DFT results

Compound  Symmetry  System  expt.  Method  Volume [Å³/atom]
Ga2Al2PAs3  P3m1  -1% uniaxial strain along [0001]  -  LC-ωPBE  21.2
Ba3SnO4  Amm2  -  -  DFT (r2SCAN)  20.2
HfSb  P213, cubic  -  -  DFT (r2SCAN)  22.1
CuNb2Sb3  P-4m2, tetragonal  -  -  HSE12  19.5
NiReSn  P-43m, cubic  -  -  SevenNet-0 (machine-learned potential)  17.0
Al3Ni2Ru  P-3m1, trigonal  +0.75% biaxial strain in the (11-20) plane  -  hybrid DFT (HSE06)  12.4
bcc Sr  -  +0.75% biaxial strain in the (111) plane  unstrained Sr (Fm-3m): volume 56.32 Å³/atom (diffraction)  DFT (PBEsol)  51.8
MnGaGe  P4/nmm  spins alternating (100) planes  -  DFT (PBEsol)  15.0
S2Ta  R-3m, rhombohedral  -  S2Ta (Fmm2): volume 35.06 Å³/atom (diffraction)  rev-vdW-DF2  19.6
C4H8N3O4As  P1, triclinic  -  -  r2SCAN+D3(BJ)  9.6
C10H12P2O8S2  P-1, triclinic  -  -  HSE06+D3(BJ)  11.3
CaPdAgSn2  F222  F222 order  -  SevenNet-l3i5 (machine-learned potential)  24.2
AsGa4P2Sb  P3m1, trigonal  +3% biaxial strain in the (0001) plane  -  DFT (PBEsol)  23.8
Pd7Pb  Fm-3m  at 6 GPa  -  CHGNet 0.3.0 (machine-learned potential)  15.7
Sn2Cu5S7  C2  -  volume 19.59 Å³/atom (293 K, diffraction)  CHGNet 0.3.0 (machine-learned potential)  19.9
AlBNP  C2/m, monoclinic  at 5 GPa  -  rev-vdW-DF2  12.3
NiAs-type TeTi  -  at 3 GPa  TeTi (P63/mmc) at ambient pressure: volume 20.34 Å³/atom (diffraction)  hybrid DFT (HSE06)  20.0
Si-I  -  -  volume 20.02 Å³/atom (298 K, diffraction)  PET-OMat-S (machine-learned potential)  20.4
As4CaLaNi4  P4/mmm, tetragonal  -  -  vdW-DF-cx  16.8
ZnGa2S2TeSe  P1  +0.8% uniaxial strain along [001]  -  DFT (PBEsol)  23.7
FeO4W  P-1, triclinic  -  FeO4W (P2/c): volume 11.25 Å³/atom (diffraction)  DFT (r2SCAN)  11.0
Fe2Rh5Pt  I4/mmm  +1.5% biaxial strain in the (001) plane  -  DFT (PBEsol)  13.6
C5Nb3W2  R-3m, rhombohedral  -  -  DFT (PBEsol)  10.7
C26H12Br4GaS14  P21/m, monoclinic  +1.6% biaxial strain in the (001) plane  unstrained C26H12Br4GaS14 (P21/m): volume 16.26 Å³/atom (298 K, diffraction)  HSE06+D3(BJ)  15.9